DFT results

Calculations on CdZn4S5 [R3m] with PET-MAD-S 1.6 (machine-learned potential) yield a volume of 20.7 Å³/atom. With DFT-PBE, we obtain for the Ru_Ta defect in ferroelectric LiTaO3 (on 1 of 8 sublattice sites) a net magnetic moment of the simulation cell (spin only) of 3 Bohr magnetons and a largest local spin magnetic moment μ_spin of 1.878 Bohr magnetons. With DFT (r2SCAN), we obtain for the (100) surface plane of TiFeB2 [Pmn21, #31] (4.5-Å-thick slab) (remark: not the ground state; doubtful) a vacuum work function of 4.16 eV. With MACE-MPA-0 (machine-learned potential), we obtain for the (100) surface of CdZn2Te3 [I-4m2] (8.8 Å film) a γ_surf of 0.17 J m⁻². With DFT-PBE, we obtain for the (100) surface plane of CoSbO4 [I-4m2, #119] (5.9-Å-thick slab) a vacuum work function of 5.60 eV. Calculations on GaScIn2O6 [R3, #146] with MACE-MPA-0 (machine-learned potential) yield a ΘD (elastic) of 484.0 K. With PBE+D3, we obtain for α-SnO [P4/nmm] a N(E) within ~0.2 eV of EF of 0.038 states/eV per atom. With DFT (LDA), we obtain for the neutral v_Ga defect in ZnGa2S2Se2 [Cmm2, #35] (relative to the pure elements, supercell of 28 atoms) an energy of formation of 3.86 eV. With DFT (LDA), we obtain for a neutral S vacancy (next to 3 V) in MoVS4 [P-6m2] (24-atom cell, from the pure elements) (remark: doubtful: it includes the strain energy of another functional's geometry) an energy of formation of 2.12 eV. With SCAN, we obtain for PbSnSSe [Pmm2] (remark: doubtful: it includes the strain energy of another functional's geometry) an enthalpy of formation of -0.47 eV per atom. Calculations on NaLi2Rh3O6 [C2/m] with DFT-PBEsol (remark: doubtful) yield an electron effective mass of 2.05 m_e. With DFT-PBEsol, we obtain for the Zn_Ag defect in β-AgI [P63mc, #186] (12.5% Zn doping) an a of 4.582 Å, a lattice parameter c of 7.455 Å, an average nearest-neighbor distance at the 4-coordinate dopant site of 2.835 Å and a relative change in volume per atom of 1.046 %. Calculations on the (100) surface of HInO2 [Pmn21] (8.2 Å film) with HSE06@PBE yield a VBM depth below vacuum of 7.55 eV. Calculations on B2 ScAl with DFT-PBEsol yield a N(E) within ~0.4 eV of EF of 0.491 states/eV per atom. With WC, we obtain for the (001) surface plane of NaCl-type YAs (5.7-Å-thick slab) a N(E) within ~0.2 eV of EF of 0.045 states/eV per atom. With MS2, we obtain for Fe substituting for Ga (next to 4 P) in Ga3P2As [P3m1] (1 in 12) (remark: doubtful: it includes the strain energy of another functional's geometry) a ΔE_sub of 1.80 eV. Calculations on the Se_Br defect in Mg4AsBr3Cl2 [P31m, #157] (on 1 of 9 sublattice sites) with LAK yield a net magnetic moment of the simulation cell (spin only) of 1 Bohr magnetons and a largest local spin magnetic moment μ_spin of 0.301 Bohr magnetons. Calculations on the (10-10) surface plane of L11 NiCu (5.7-Å-thick slab) with MEAM (force field) yield a γ_surf of 1.59 J m⁻². Calculations on the neutral v_O defect (site 1 of 6) in Hf3ZrO8 [Pmm2, #25] (relative to the pure elements, supercell of 48 atoms) with DFT-PBE (remark: doubtful: it includes the strain energy of another functional's geometry) yield an energy of formation of 5.73 eV. Calculations on CuAu-ordered Ga2SbAs [P-4m2] with DFT (r2SCAN) yield a volume of 25.7 Å³/atom. Calculations on In4NP2As [R3m, #160] with PET-OMat-S+D3(BJ) (machine-learned potential) yield a K0 of 67 GPa. With r2SCAN+rVV10, we obtain for a two-dimensional structure of VHfS4 [P2/m, #10] (1L) a vacuum work function of 6.15 eV. Calculations on VSn2SSe5 [Cm, #8] with r2SCAN+rVV10 yield an enthalpy of formation of -0.54 eV per atom. With DFT-PBEsol, we obtain for Ga5N2Sb3 [C2, #5] a volume of 19.9 Å³/atom. Calculations on the (10-11) surface plane of Li2SnN2 [P-3m1, #164] (5.1-Å-thick slab) with PW91 yield a γ_surf of 0.81 J m⁻². Calculations on a film, in (001) orientation, of NiFe (thickness ≈ 8 Å, indexed as {311} in the underlying cubic cell) with DFT-PBEsol yield an a of 2.477 Å, a unit-cell parameter b of 8.197 Å, an average nearest-neighbor distance ⟨dNN⟩ of 2.377 Å and a thickness between the outermost atoms of 7.135 Å. Calculations on the (001) surface plane of LiAlO2 [P41212, #92] (4.7-Å-thick slab) with PBEsol+D3 yield a calculated smallest direct gap of 3.501 eV. Calculations on the (11-20) surface plane of GaBNSb [P3m1, #156] (3.4-Å-thick slab) with PET-MAD-S 1.6 (machine-learned potential) yield a γ_surf of 0.07 J m⁻². Calculations on Ge substituting for Ga in GaAlO3 [R3c] (1 in 8) with DFT-PBEsol yield a ΔE_sub of 2.72 eV. With DFT-PBEsol, we obtain for the neutral v_Si defect in LiNbO3-type MgSiO3 (periodic cell with 40 atoms) a net magnetic moment of the simulation cell (spin only) of 4 Bohr magnetons and a largest local spin magnetic moment μ_spin of 0.372 Bohr magnetons. Calculations on CuTaS3 [Pnma, #62] with DFT-PBEsol yield an a of 9.390 Å, a unit-cell parameter b of 3.474 Å, a lattice parameter c of 11.70 Å, a density of 5.931 g cm⁻³, an average nearest-neighbor distance ⟨dNN⟩ of 2.271 Å and a minimum distance between any two atoms of 2.258 Å. In experiments on it, a = 9.49, b = 3.53, c = 11.82 Å (diffraction, on the paper's own axes). With MACE-MPA-0+D3(BJ) (machine-learned potential), we obtain for the neutral v_Sc defect (site 1 of 2) in Sc2InGaO6 [R3, #146] (relative to the pure elements, supercell of 40 atoms) an energy of formation of 12.48 eV.